Calculated properties

According to r2SCAN+rVV10, Tl₃PbInTe₃ (space group Fmm2, orthorhombic) has a rigidity modulus of 16 GPa and a Young's modulus (Y) of 40 GPa. According to PBE+U, LiCrVO₃ (space group C2, monoclinic) has a mean atomic volume of 9.5 Å³/atom. According to r2SCAN+U, CsTlMnCl₆ (space group F4̄3m, cubic) has a net magnetic moment μ of 0.00 μB per atom. At the DFT (PBE) level, Sc₁₃Fe₂Sb₃ (space group P6̄, hexagonal) shows a formation enthalpy of -0.40 eV per atom. According to HSE06 hybrid DFT, CsAlO₂ (space group Fd3̄m, cubic) has a theoretical band gap E_g of 6.22 eV. According to DD-r2SCANH with spin-orbit coupling, spinel CdIn₂Se₄ (space group Fd3̄m, cubic) has a theoretical band gap E_g of 1.39 eV. As measured, CdIn2Se4 (α, P-42m) has a band gap of 1.55 eV (indirect, photoconductivity). According to r2SCAN meta-GGA, BaFeAs₂ (space group Imm2, orthorhombic) has a theoretical band gap E_g of 0.23 eV. At the r2SCAN meta-GGA level, Rb2KMoF6 (space group Fm-3m) shows a theoretical band gap E_g of 2.60 eV. According to DFT (PBE), Rb3TaSe4 (space group P-421c) has a crystallographic density D_x of 4.10 g/cm^3, an energy relative to the most stable decomposition products of -196 meV atom⁻¹ and a cohesive energy (E_coh) of 3.75 eV per atom. At the r2SCAN+rVV10 level, Ba₄HgZnP₄ (space group Cm, monoclinic) shows a mean atomic volume of 30.1 Å³/atom. At the r2SCAN meta-GGA level, Rb2FeF6 (space group I4/mmm) shows a crystallographic density D_x of 3.77 g/cm^3, an energy relative to the most stable decomposition products of -29 meV atom⁻¹ and a cohesive energy (E_coh) of 3.99 eV per atom. At the r2SCAN meta-GGA level, Cu₄SnS₅ (space group I4̄, tetragonal) shows a net magnetic moment μ of 0.00 μB per atom. According to DFT (PBE), CsTl₂MnS₄ (space group Amm2, orthorhombic) has a largest site-resolved magnetic moment of 1.75 Bohr magnetons, a saturation magnetization of 0.09 T, a modulus of the electron spin polarization P(E_F) of 100 % and a FM stabilisation energy against the most favourable competing order of 44.4 meV per magnetic atom. At the r2SCAN meta-GGA level, BaVS₃ (space group P6₃/mmc, hexagonal) shows a net magnetic moment μ of 0.20 μB per atom. At the r2SCAN meta-GGA level, Pt₂ZrAl (space group P6₃/mmc, hexagonal) shows a volumetric elastic modulus of 192 GPa, a rigidity modulus of 72 GPa and a Young's modulus (Y) of 191 GPa. According to r2SCAN meta-GGA, Rb₂TcOF₄ (space group P4/mmm, tetragonal) has a largest site-resolved magnetic moment of 1.45 Bohr magnetons, a saturation magnetization of 0.00 T and a FM stabilisation energy against the most favourable competing order of -432 meV per magnetic atom. According to r2SCAN+rVV10, Cs₂KMnF₆ (space group I4/mmm, tetragonal) has a crystallographic density D_x of 4.37 g/cm^3, an energy relative to the most stable decomposition products of -38 meV atom⁻¹ and a cohesive energy (E_coh) of 4.22 eV per atom. When it is measured, the density is 4.25 g/cm³ (powder, X-ray diffraction). At the r2SCAN+rVV10 level, KAuO2 (space group Immm) shows a theoretical lowest direct bandgap of 2.33 eV. At the r2SCAN meta-GGA level, LaAg₂ (space group Imma, orthorhombic) shows a rigidity modulus of 15 GPa and a Young's modulus (Y) of 41 GPa. According to HSE06 hybrid DFT, Sr₂SbI (space group I4₁/amd, tetragonal) has a theoretical lowest direct bandgap of 1.59 eV. At the r2SCAN meta-GGA level, D019 Mn3Ga (space group P63/mmc) shows a bulk modulus B of 86 GPa. According to DFT (PBE), LaIr (space group Fm3̄m, cubic) has a crystallographic density D_x of 10.59 g/cm^3, a cohesive energy (E_coh) of 6.23 eV per atom and an electronic DOS g(E_F) of 0.12 per eV per atom. At the r2SCAN+rVV10 level, CrMoBr₆ (space group P4₂/m, tetragonal) shows a largest site-resolved magnetic moment of 2.73 Bohr magnetons, a saturation magnetization of 0.00 T and a FM stabilisation energy against the most favourable competing order of -102 meV per magnetic atom. According to BEEF-vdW, SrCaHf₂O₆ (space group R3, rhombohedral) (compare: mixture) has a formation energy calculated with the BEEF-vdW functional of -3.360 eV per atom, a formation energy uncertainty from the BEEF-vdW ensemble of 0.316 eV per atom, an uncertainty in the energy above the competing-phase mixture of 21 meV atom⁻¹ and an ensemble fraction with E < E(competing-phase mixture) of 2 %. At the r2SCAN+rVV10 level, AgCoCl₃ (space group C222₁, orthorhombic) shows a net magnetic moment μ of 0.00 μB per atom. At the G₀W₀@r2SCAN level, GeP₂ (space group Pnma, orthorhombic) (start: r²SCAN) shows a minimum direct G0W0 band gap (r2SCAN starting point) of 2.12 eV and a G₀W₀/r²SCAN gap difference E_g(direct) − E_g(fundamental) of 0.00 eV. According to r2SCAN meta-GGA, RbClO₃ (space group R3m, rhombohedral) has a crystallographic density D_x of 3.24 g/cm^3, an energy relative to the most stable decomposition products of 97 meV atom⁻¹ and a cohesive energy (E_coh) of 2.92 eV per atom. In the lab, it shows a density of 3.19 g/cm³ (298 K). According to r2SCAN+U+rVV10, LiMn2O4 (space group Imma) has a formation enthalpy of -2.07 eV per atom. Measurements on LiMn2O4 (Fd-3m) find a formation enthalpy of -1381 kJ/mol (298 K). According to r2SCAN meta-GGA, Mg₂Rh₂Zn₃Pb (space group P6₃/mmc, hexagonal) (non-spin-polarized) has a mean atomic volume of 18.0 Å³/atom. At the r2SCAN meta-GGA level, Fe₂SbTe₃ (space group Pm, monoclinic) shows a formation enthalpy of -0.03 eV per atom. At the DFT (PBE) level, EuPdAs (space group P6₃/mmc, hexagonal) shows a mean atomic volume of 22.4 Å³/atom. At the r2SCAN meta-GGA level, RbLaRu2O6 (space group R32) shows a mean atomic volume of 12.4 Å³/atom.